1. Ti2PtNiSi2 (No. 11), [100]–[010] shear strain: +1.12%: GGA-PBEsol energy relative to the unstrained cell 0.703 meV/atom, shear stress 1.460 GPa
2. Heusler MnPd2Sb (No. 225), uniaxial strain ε = -0.8% along [001]: r²SCAN+rVV10 net moment 1.12 μB per atom [observed: unstrained MnPd2Sb (L2_1 Heusler, Fm-3m): saturation moment per atom 1.1 μB]
3. Ag9InSbBi (No. 156): GGA-PBE energy of formation 0.02 eV per atom
4. Cd5ZnO6 (No. 164), +3% isotropic strain within the (0001) plane: CHGNet 0.3.0 (machine-learned potential) energy relative to the unstrained cell 11.22 meV/atom, mean in-plane stress, positive in tension 4.467 GPa
5. NiAs-type platinum monobismuthide: RPBE density of states within about 0.2 eV of the Fermi level 0.511 states/eV per atom, mean Fermi velocity 8.355 10⁵ m/s
6. ordered Ge0.75Si0.25 (No. 186): GGA-PBE lowest optical phonon at the zone centre (negative if imaginary) 50.66 cm⁻¹
7. 3C-aluminium nitride, uniaxial strain ε = +2.4% along [111]: GGA-PBE calculated band gap 3.21 eV [observed: unstrained AlN (zinc blende, F-43m): band gap 5.34 eV (indirect)]
8. ZrGeSi4N8 (No. 6), -3.6% isotropic strain within the (001) plane: PBE0@PBE calculated band gap 4.19 eV
9. TiNiAl2 (I4/mmm): GGA-PBE density of states within about 0.2 eV of the Fermi level 1.030 states/eV per atom, mean Fermi velocity 2.171 10⁵ m/s, spin polarisation near the Fermi level 13.86 %, largest spin moment on one atom 0.677 μB
10. HfWN2 (P-3m1): SevenNet-l3i5 (machine-learned potential) (remark: without LO-TO splitting) top optical phonon 478 cm⁻¹
11. Ag2CuSn (No. 31): GGA-PBEsol lattice constant a 4.623 Å, lattice constant b 4.986 Å, lattice constant c 5.823 Å, density 9.849 g/cm³, mean distance to the nearest neighbour 2.808 Å, shortest distance from Cu to its first shell of neighbours 2.826 Å
12. cadmium silicon diphosphide (No. 122): GGA-PBEsol lowest optical phonon at the zone centre (negative if imaginary) 63.94 cm⁻¹
13. MnCoTe2 (No. 51), -1% isotropic strain within the (001) plane: AM05 net moment 0.60 μB per atom
14. Na2YS2F (No. 65): GGA-PBEsol elastic Debye temperature 373.9 K
15. Fe3CoMn3 (No. 8), -0.5% isotropic strain within the (100) plane: MEAM (force field) volume 11.8 Å³ per atom
16. ordered W0.5Mo0.5SeTe (No. 6), [100]–[010] shear strain: +1.8%: GGA-PBE density of states within about 0.4 eV of the Fermi level 0.306 states/eV per atom
17. ordered YIn0.5Ga0.5S3 (No. 187), pressurized to 4.5 GPa: r²SCAN lattice constant a 4.157 Å, lattice constant c 15.06 Å, density 4.086 g/cm³, mean distance to the nearest neighbour 2.486 Å, shortest distance from S to its first shell of neighbours 2.350 Å, longest distance from S to its first shell of neighbours 2.740 Å
18. CdSnSe2 (P-6m2): revTPSS (remark: doubtful: it includes the strain energy of another functional's geometry) energy of formation -0.27 eV per atom
19. NiPd (No. 166), pressurized to 3 GPa: LDA (VWN) density of states within about 0.2 eV of the Fermi level 1.637 states/eV per atom, mean Fermi velocity 2.891 10⁵ m/s, spin polarisation near the Fermi level -73.08 %, largest spin moment on one atom 0.790 μB
20. Sc4IrCuAl2 (R-3m), +0.5% biaxial strain in the (0001) plane: GGA-PBE density of states within about 0.2 eV of the Fermi level 0.603 states/eV per atom, energy relative to the unstrained cell 0.563 meV/atom, mean in-plane stress, positive in tension 1.058 GPa
21. WCrB8 (No. 12), -3% isotropic strain within the (100) plane: GGA-PBE density of states within about 0.2 eV of the Fermi level 0.101 states/eV per atom, energy relative to the unstrained cell 30.78 meV/atom, mean in-plane stress, positive in tension -21.06 GPa
22. PbSnSTe (No. 12), uniaxial strain ε = -1% along [010]: GGA-PBE lattice constant a 14.59 Å, lattice constant b 4.347 Å, lattice constant c 7.632 Å, density 6.776 g/cm³, mean distance to the nearest neighbour 3.016 Å, shortest distance from Sn to its first shell of neighbours 2.912 Å
23. MgTe (Fm-3m): GGA-PBE shear modulus (Hill average) 30.72 GPa, Young's modulus (Hill average) 75.43 GPa, elastic constant C11 88.89 GPa, elastic constant C12 24.87 GPa, elastic constant C44 29.88 GPa
24. ordered Sn0.5Ge0.5O (No. 129): rev-vdW-DF2 calculated band gap 0.91 eV
25. ZrSiC2 (No. 156), at the lattice parameters of TiSiC2: GGA-PBE calculated smallest direct gap 1.044 eV
26. cubic perovskite calcium zirconium trioxide: DFT-LDA volume 13.4 Å³ per atom [observed: volume 12.99 Å³/atom (diffraction)]
27. In2TlAlSbAs3 (Cm): MACE-MPA-0 (machine-learned potential) energy of formation -0.15 eV per atom
28. ZnGePAs (No. 156), at the lattice parameters of ZnPbPAs: GGA-PBEsol mean distance to the nearest neighbour 2.431 Å, mean distance from the Ge site to its 4 nearest neighbours 2.544 Å
29. Ni6CSi2 (No. 189): GGA-PBEsol energy of formation -0.36 eV per atom
30. SrCd2F6 (No. 164): HSE06@PBE calculated band gap 5.79 eV
31. Li3MnB3O7 (No. 2): PBE+U net moment 0.00 μB per atom
32. Li6In5Al (P3m1), at 10 GPa: GGA-PBE volume 16.4 Å³ per atom